GGA-PBEsol predicts that K(Ca) in Na2CaOF2 (P4/mmm, tetragonal) ((001) biaxial strain ε_∥ = +1% (ordered-cell indexing), 1 of 4 sublattice sites) has a lattice parameter a of 4.693 Å, a c of 4.577 Å, a mean dopant–neighbour distance over the 6 closest atoms of 2.467 Å and a change in average atomic volume of 0.826 %.
PBE0 predicts that Hg(Ga) in beta-GaS (P63/mmc, hexagonal) (with 6.25% mercury) (remark: doubtful) has a calculated largest energy gap near the Fermi level of 1.845 eV, a net μ_spin per cell of 0.500 μ_B and a highest spin moment of any atom of 0.066 μ_B. Measurements on undoped GaS (layered hexagonal, P63/mmc) find a band gap of 2.52 eV (photoconductivity spectroscopy).
GLLB-SC predicts that an ultrathin sheet of Mo4Te3SSe4 has a hole effective mass (harmonic mean over directions) of 0.638 mₑ.
GGA-PBEsol predicts that neutral O(i) in ordered Hf0.5Zr0.5C (R-3m, rhombohedral) (28-atom supercell, referenced to the pure elements) has a formation energy of 0.7 eV.
DFT-LDA predicts that a (0 0 1)-oriented surface of gamma-TiCu (P4/nmm, tetragonal) (5.8 Å thick layer) has an E_vac − E_F of 4.3 eV.
GGA-PBE predicts that a (1 0 0)-oriented surface of D022 NbPd3 (3.9 Å thick layer) has an E_vac − E_F of 4.9 eV.
DFT-LDA gives the (001) surface of FeB (Cmcm) (5.9 Å film) an E_vac − E_F of 5.3 eV. As measured, FeB (Pnma) has a work function of 3.6 eV.
r2SCAN meta-GGA gives P substituting for C in Ti5C2N3 (C2/m) (1 in 6) a near-Fermi-level density of states (DOS, window half-width ≈ 0.4 eV) of 0.342 states/eV per atom.
SevenNet-0 (machine-learned potential) gives CsMgBr3 (R-3m, rhombohedral) a cell volume per atom of 34 Å^3/atom.
r2SCAN meta-GGA gives Cd10Se8TeS (C222, orthorhombic) an electron effective mass of 0.09 mₑ.
r2SCAN meta-GGA gives In(Hf) (site 1 of 2) in ordered Hf0.75Zr0.25O2 (Pmm2, orthorhombic) (on 1 of 6 sublattice sites) a net μ_spin per cell of 1 μ_B and a highest spin moment of any atom of 0.148 μ_B.
PBE+D3(BJ) predicts that Ca2Cd2SbAsI2 (Fmm2, orthorhombic) (remark: doubtful) has a hole effective mass (harmonic mean over directions) of 1.865 mₑ.
r2SCAN meta-GGA gives a (1 1 1)-oriented surface of K2PdCl6 (Fm-3m, cubic) (17.2 Å thick layer) (remark: doubtful: it includes the strain energy of another functional's geometry) a surface energy σ of 0.1 J m⁻².
GGA-PBE gives B(Si) in Ge5Si (I-4m2, tetragonal) (on 1 of 5 sublattice sites) (remark: doubtful) a substitutional energy of 1.0 eV.
optB88-vdW predicts that an ultrathin sheet of ordered W0.5Mo0.5S2 has a conduction band minimum below the vacuum level of 5.9 eV.
GGA-PBEsol gives SnHf2SiO8 (P-1, triclinic) a cell volume per atom of 11 Å^3/atom.